Computed values

Co3Ni5Si3Ge (Pm), sheared by +1.12% between the [001] and [100] axes by PBE -> electronic DOS in a window of about ±0.4 eV centered on the Fermi energy 0.628 states/eV per atom
Cd3ZnSe4 (Pmc21) by PBEsol -> average volume per atom 26.6 A^3/atom
MnI2, atomically thin sheet, lattice parameters set to MgI2 values by r2SCAN -> calculated electronic band gap 2.04 eV
Hf2ZrSiSe8 (Amm2), at 1 GPa by rSCAN (remark: doubtful: the gap is so narrow that the bands may be crossed or inverted) -> calculated lowest direct bandgap 0.175 eV
CdSc2O4 (Fd-3m) by PBEsol -> me* 0.35 m_0
NbSn2 (Fddd), +1.2% uniaxial strain along [001] by vdW-DF2 -> electronic DOS in a window of about ±0.4 eV centered on the Fermi energy 0.535 states/eV per atom
Lu4CoGa12 (Im-3m) by PBE -> max. atomic spin moment ms 0.000 μ_B
Y4AsO4Cl (P2/m) by RPBE -> calculated electronic band gap 1.08 eV
rock-salt ScN by PBEsol (remark: without LO-TO splitting) -> ω_max(Γ) 305 cm^-1; vs measured: ScN (Fm-3m): highest zone-centre phonon 340.7 cm⁻¹ (film, spectroscopic ellipsometry)
CuCrWS4 (P2/m) by PBE -> density ρ 5.252 g/cm^3, mean distance to the closest neighbouring atom 2.289 Å, lattice constant a 5.710 Å, length of lattice vector b 3.330 Å, cell parameter along the c axis 7.215 Å, conventional-cell β 99.80 degrees
ZrGe3Si2N8 (C2), under biaxial strain of -3% in the (001) plane by LDA -> calculated lowest direct bandgap 1.609 eV
Ge2Y2O5 (P-3m1) by PBE0 -> calculated electronic band gap 1.87 eV